Simulation summary

* L21 Co2TiGa: revPBE+D3 a-axis lattice constant 5.737 Å [measured: a = 5.844 Å (diffraction)]
* Li2B4O7 (I41cd): B3LYP a-axis lattice constant 9.519 Å, c 10.950 Å [measured: a = 9.47, c = 10.279 Å (diomignite)]
* cadmium dichloride (R-3m): HSEsol a-axis lattice constant 3.825 Å, c 18.950 Å [measured: a = 3.845, c = 17.457 Å (CdCl2 type)]
* orthorhombic perovskite calcium zirconium trioxide: PBE a-axis lattice constant 5.802 Å, unit cell dimension b 8.067 Å, c 5.615 Å [measured: a = 4.02 Å (perovskite, pseudocubic cell, on the paper's own axes)]
* Ba(IO3)2·H2O (C2/c): vdW-DF3-opt2 a-axis lattice constant 13.123 Å, unit cell dimension b 7.897 Å, c 9.026 Å, β angle 131.55 deg [measured: b = 7.981 Å (single crystal, 295 K, single-crystal X-ray diffraction, on the paper's own axes)]
* Cr5B3 (I4/mcm): PBE a-axis lattice constant 5.435 Å, c 9.949 Å [measured: a = 5.46 Å (Cr5B3 type)]
* K3CdB5O10 (P2_1/c): AM05 (remark: it relaxed far from the starting structure) a-axis lattice constant 7.811 Å, unit cell dimension b 19.484 Å, c 8.500 Å, β angle 120.10 deg
* alpha-dilanthanum trisulfide: r2SCAN a-axis lattice constant 7.628 Å, unit cell dimension b 4.163 Å, c 15.918 Å [measured: a = 7.66, b = 4.22, c = 15.95 Å (diffraction, on the paper's own axes)]
* spinel Sn3N4 (Fd-3m): revPBE a-axis lattice constant 9.183 Å [measured: a = 9.037 Å (powder, neutron diffraction)]
* PtHg2 (P4/mmm): r²SCAN+D3 a-axis lattice constant 4.729 Å, c 2.946 Å [measured: a = 4.68, c = 2.91 Å]
* chalcopyrite lithium indium ditelluride (I-42d): r²SCAN0 a-axis lattice constant 6.472 Å, c 12.564 Å [measured: a = 6.419, c = 12.486 Å (tetragonal)]
* AlB2-type HfB2 (P6/mmm): revPBE+D3 a-axis lattice constant 3.114 Å, c 3.443 Å [measured: a = 3.139, c = 3.473 Å (AlB2 type)]
* HgIn2Te4 (I-42m): revTPSS a-axis lattice constant 6.235 Å, c 12.727 Å [measured: a = 6.17, c = 12.3 Å (defect stannite, 298 K)]
* D022 TaAl3 (I4/mmm): PBE0 a-axis lattice constant 3.833 Å, c 8.526 Å [measured: a = 3.842, c = 8.553 Å (D022)]
* Ba2TbNbO6 (I4/m): BLYP a-axis lattice constant 6.077 Å, c 8.661 Å [measured: a = 5.984, c = 8.482 Å (diffraction)]
* LuCd4O(BO3)3 (Cm): HSE06 a-axis lattice constant 7.923 Å, unit cell dimension b 15.750 Å, c 3.460 Å, β angle 99.99 deg